First-principles data

compound & space group & system & method & cell volume per atom [Å³/atom] & experiment \\
\hline
cubic ZnCd3S4 & #215 & P-43m-ordered & Stillinger-Weber (force field) & 23.5 & - \\
rhombohedral TlInP2 & #160 & - & PBE+D4 & 26.8 & - \\
tetragonal SrBaTi2O6 & #123 & (001)-plane biaxial strain: +2% & PBEsol & 12.5 & - \\
orthorhombic CoNi3Si8 & #47 & (001)-plane biaxial strain: -2% & PBE & 12.9 & - \\
rock-salt ZrC & Fm-3m & at 5 GPa & PET-MAD-S 1.6 (machine-learned potential) & 12.9 & ZrC (Fm-3m) at ambient pressure: volume = 12.98 Å³/atom (298 K, diffraction) \\
orthorhombic AlB7N8 & #35 & uniaxial strain ε = -1.5% along [100] & GFN1-xTB (tight binding) & 10.1 & - \\
orthorhombic PdNiGeSi & #26 & - & PET-OMat-S (machine-learned potential) & 14.4 & - \\
trigonal TiO2 & #154 & - & MACE-MPA-0 (machine-learned potential) & 19.7 & TiO2 (P42/mnm): volume = 10.38 Å³/atom (diffraction) \\
Sn3Si & P-4m2 & -0.8% uniaxial strain along [110] & MS2 & 30.7 & - \\
trigonal InGa2As3 & #156 & - & PET-OMAD-S (machine-learned potential) & 24.6 & - \\
orthorhombic WCoPtNi & #47 & (001)-plane biaxial strain: +1.6% & MACE-MPA-0 (machine-learned potential) & 13.4 & - \\
TaMoB4 & Pmmm & - & PBEsol & 8.9 & - \\